In experiments on unstrained VNi3 (I4/mmm), the volume is 11.31 Å³/atom (diffraction). D022 VNi$_3$ (+1.6% [001] uniaxial strain) was studied in DFT (r2SCAN), where its cell volume per atom equals 10.9 Å³ per atom.
Ac1 Rb2 S3 Te1 Y1 (Pm) was studied in DFT-PBEsol, where its cell volume per atom equals 31.6 Å³ per atom.
Within MACE-MPA-0 (machine-learned potential), Al3 Cu2 Mg1 (P4/mmm) (remark: doubtful: it relaxed to a cell whose proportions differ from the given one's by over 8%) is found to have a stiffness matrix element C44 of 23.75 GPa, a ν$_{VRH}$ of 0.378, a polycrystalline longitudinal sound velocity of 5.120 km s⁻¹, a polycrystalline transverse sound velocity of 2.267 km s⁻¹ and an elastic-constant Debye temperature T$_D$ of 307.0 K.
Experiment gives BeO (P63mc) a band gap of 10.6 eV (wurtzite). wurtzite BeO (P63mc) was studied in hybrid DFT (HSE06), where its calculated minimum direct energy gap equals 9.575 eV.
Within hybrid DFT (HSE06), Au1 Br4 Tl1 (C2/m) is found to have a calculated energy gap of 1.51 eV.
Within rVV10, Cu2 F6 Te1 (R-3) is found to have a stiffness matrix element C11 of 75.34 GPa, a stiffness matrix element C12 of 74.65 GPa, a stiffness matrix element C13 of 17.33 GPa, a stiffness matrix element C33 of 22.19 GPa and a stiffness matrix element C44 of 19.53 GPa.
Within DFT (r2SCAN), barium metaplumbate (R-3) is found to have a calculated minimum direct energy gap of 2.223 eV.
Rh3Ir (Pm-3m) (+3% uniaxial strain along [001]) was studied in LDA+SOC, where its calculated energy gap equals 0.00 eV.
Within DFT-PBEsol, Cd2 Hg1 Te4 Zn1 (P-4m2) is found to have a minimum optical phonon frequency ω$_{min}$ at the Γ point (imaginary modes negative) of 21.94 cm-1 and a phonon thermal conductivity perpendicular to the c-axis at 300 K of 2.191 W/m·K.
Within DFT-PBEsol, FrRhF6 (R-3) is found to have a bulk modulus of 9 GPa.
Hf1 O4 Sn1 (Pmn2$_1$) was studied in PET-OMat-S (machine-learned potential), where its mean κ$_{lat}$ (T = 300 K) equals 16.48 W/m·K and its average lattice thermal conductivity of the isotopically pure crystal at 300 K equals 16.77 W/m·K.
Within DFT-PBEsol, C4 Pt1 Si4 Sn1 (P3m1) (under biaxial strain of +1% in the (11-20) plane) is found to have a minimum optical phonon frequency ω$_{min}$ at the Γ point (imaginary modes negative) of 51.20 cm-1.